Computed values

crystal	space group	system	functional	remark	result	observed
cubic perovskite PbSnO3	Pm-3m, no. 221	-	optB88-vdW	-	νH 0.251; longitudinal wave velocity of the polycrystalline aggregate 5.279 km/s; S-wave velocity of the polycrystalline material 3.046 km/s; Debye characteristic temperature from elastic data 415.3 K	-
hexagonal La2O3	P-3m1, no. 164	(0001)-plane biaxial strain: +3%	PET-OMAD-S (machine-learned potential)	doubtful: it relaxed to a cell whose proportions differ from the given one's by over 8%	average volume per atom 16.4 Å3/atom	unstrained La2O3 (Ia-3): volume = 18.62 Å³/atom (diffraction)
Ca3SSe2	P-6m2, no. 187	-	GGA-PBE	-	bulk modulus B0 50 GPa	-
HfNbGe2O8	I-4m2	-	DFT-LDA	-	E_f -2.58 eV/atom	-
NaLi2H3	P-3m1, no. 164	-2% [11-20] uniaxial strain	GGA-PBEsol	-	static dielectric constant κ 12.2	-
Sn5Si11	Pm	-	PET-MAD-S 1.6 (machine-learned potential)	without LO-TO splitting	highest-frequency Γ mode without LO–TO splitting 474 cm^-1	-
MgZn2O3	Cm, no. 8	-	GGA-PBEsol	doubtful: it includes the strain energy of another functional's geometry	E_f -1.87 eV/atom	-
SnSi3O8	C2/m, no. 12	Cm ordering	rigid-ion Morse (force field)	-	energy difference ΔE with respect to the P2/m ordered configuration -0.263 meV per atom	-